Computed values

At the HSE06 hybrid DFT level, orthorhombic MgSiN2 [Pna21] shows a calculated minimum direct energy gap of 6.03 eV. Experiment gives MgSiN2 (Pna21) a smallest direct gap of 6.35 eV (film, optical transmittance).
According to r2SCAN meta-GGA, Sr4OI3Br3 [P63mc] has a minimum principal piezoelectric strain coefficient for a field along the polar axis of 1.0 pC/N, a highest piezoelectric coupling k² for thickness-shear vibration of 2.5 %, a largest transverse piezoelectric stress coefficient e31,f of a film clamped in plane of 0.17 C/m² and a maximum energy harvesting figure of merit e31,f²/ε of 0.3 GPa.
At the r2SCAN meta-GGA level, orthorhombic perovskite ZrCaO3 shows a calculated minimum direct energy gap of 4.58 eV.
According to HSE06 hybrid DFT, AlYSb2O8 [P2/c] has a V/N of 11 A^3/atom.
According to r²SCAN+D4, SiH [Pnma] has a V/N of 14 A^3/atom. In experiments on SiH (P-3m1), the volume is 17.15 Å³/atom (diffraction).
According to HSE06, on the structure from r²SCAN+rVV10, cubic carnegieite AlNaSiO4 has a HSE06 electronic dielectric constant of 2.18.
At the time-dependent LDA level, Tc2MoTa [Fm-3m] shows a position of the main maximum of −Im(1/ε) in TD-DFT of 25.1 eV.
According to r²SCAN+rVV10, TlCs2AsI6 [C2/m] has a formation energy from the elements of -0.9 eV atom⁻¹.